{"compound": "EuPdP", "space_group": "P63/mmc", "system": "(11-20) surface, 6.2 Å film", "method": "HSE12", "remark": "doubtful", "E_vac − EF [eV]": 3.81}
{"compound": "orthorhombic Sc2 Se1 Si1", "space_group": "No. 63", "system": "(001) slab, 5.6 Å film", "method": "r2SCAN+SOC", "electronic DOS in a window of about ±0.2 eV centered on the Fermi energy [states/eV per atom]": 0.678}
{"compound": "tetragonal Al5 Co4 Pd1", "space_group": "No. 123", "system": "(101) slab, 5.5 Å film", "method": "HSE06", "magnetic moment per atom [μ_B/atom]": 0.48}
{"compound": "Mo2CoNi", "space_group": "I4/mmm", "method": "LDA", "magnetic moment per atom [μ_B/atom]": 0.00}
{"compound": "Co1 Ni1 Pt2", "system": "slab cut parallel to the (100) plane, about 9 Å thick ({110} on the underlying tetragonal axes), with Ru for the outermost Pt", "method": "HSE06", "remark": "doubtful", "E_vac − EF [eV]": 4.58}
{"compound": "rhombohedral C2 Mn1 O6", "space_group": "No. 148", "system": "freestanding sheet, 2 layers", "method": "LDA", "magnetic moment per atom [μ_B/atom]": 0.33}
{"compound": "tetragonal Co4 Fe1", "space_group": "No. 87", "system": "(110) slab, 13.2 Å film", "method": "PBEsol", "E_vac − EF [eV]": 4.51}
{"compound": "Ba2AuO2I", "space_group": "R-3m", "system": "(11-20) surface, 6.5 Å film", "method": "HSE06", "calculated minimum direct band gap [eV]": 2.938}
{"compound": "trigonal Al4 As3 Ga2 Sb3", "space_group": "No. 156", "system": "Ga_As^0 (next to 1 Al and 3 Ga), 48-atom cell, from the pure elements", "method": "r2SCAN+D4", "E_f [eV]": 2.30}
{"compound": "hexagonal Mo1 N2 Zn1", "space_group": "No. 194", "system": "(11-20) slab, 4.3 Å film", "method": "HISS", "conduction band minimum below the vacuum level [eV]": 3.95}
{"compound": "WMoGe2", "system": "(11-20) film, about 10 Å thick, with As for the outermost Ge", "method": "r2SCAN", "electronic DOS in a window of about ±0.2 eV centered on the Fermi energy [states/eV per atom]": 0.584}
{"compound": "tetragonal Fe5 Ir4", "space_group": "No. 139", "system": "(100) slab, 7.8 Å film", "method": "PBEsol", "magnetic moment per atom [μ_B/atom]": 1.27}
{"compound": "La2NiGa10", "space_group": "I4/mmm", "system": "neutral Ga vacancy (site 3 of 4), 26-atom cell, from the pure elements", "method": "PET-MAD-S 1.6 (machine-learned potential)", "E_f [eV]": 0.74}
{"compound": "monoclinic Cr2 N5 Zr3", "space_group": "No. 12", "system": "(100) slab, 17.5 Å film", "method": "PBEsol", "mean NN distance [angstrom]": 2.090, "separation of the film's two opposite outermost atomic planes [angstrom]": 16.46, "minimum atomic pair distance r_min [angstrom]": 1.954}
{"compound": "monoclinic Co4 Fe1 Mn1 Ni8", "space_group": "No. 8", "method": "r2SCAN", "mean bond length at the Fe site for 12-fold coordination [angstrom]": 2.498, "mean bond length at the Mn site for 12-fold coordination [angstrom]": 2.503}
{"compound": "orthorhombic Ta1 Ti3 W4", "space_group": "No. 35", "system": "(100) slab, 6.3 Å film", "method": "optB88-vdW", "electronic DOS in a window of about ±0.2 eV centered on the Fermi energy [states/eV per atom]": 1.405}
{"compound": "kieserite-type H2NiSeO5", "system": "v_H^0, 36-atom cell", "method": "HSE06", "calculated maximum gap around the Fermi energy [eV]": 3.001, "calculated energy gap between occupied and unoccupied states [eV]": 1.296, "total magnetization of the cell [Bohr magnetons]": 7, "maximum atom-resolved spin moment [Bohr magnetons]": 1.749}
{"compound": "cubic Al1 Ba1 Ca1 O6 Ru1", "space_group": "No. 216", "method": "HSE06", "remark": "not the ground state", "crystal density [g/cm³]": 5.791, "mean NN distance [angstrom]": 2.085, "lattice parameter along the a axis [angstrom]": 7.722, "mean bond length at the Ba site for 12-fold coordination [angstrom]": 2.730, "mean bond length at the Ca site for 12-fold coordination [angstrom]": 2.730}
{"compound": "VGe2", "space_group": "I4/mmm", "system": "(100) surface, 4.9 Å film", "method": "HSEsol", "remark": "doubtful: it includes the strain energy of another functional's geometry", "specific surface energy [J m⁻²]": 1.90}
{"compound": "Mg2Cd3Te5", "space_group": "Imm2", "system": "(100) surface, 6.9 Å film", "method": "r2SCAN", "specific surface energy [J m⁻²]": 0.34}
{"compound": "SnBiSe3", "space_group": "P21/m", "system": "(010) surface, 8.1 Å film", "method": "LDA", "conduction band minimum below the vacuum level [eV]": 4.39}
{"compound": "tetragonal Ag1 Cu1 In2 Se4", "space_group": "No. 121", "system": "(100) slab, 14.8 Å film", "method": "HSEsol", "calculated energy band gap [eV]": 0.78, "lab value": "Ag1 Cu1 In2 Se4 (alloy, I-42d): band gap = 1.09 eV (film, 300 K, optical transmission)"}
{"compound": "monoclinic Ir3 Y1", "space_group": "No. 12", "method": "r2SCAN", "heat of formation [eV per atom]": -0.65}
{"compound": "tetragonal Au4 Ga3 La2 Sb1", "space_group": "No. 115", "system": "Ga_La^0, 30-atom cell, from the pure elements", "method": "PET-OMat-S (machine-learned potential)", "E_f [eV]": 3.20}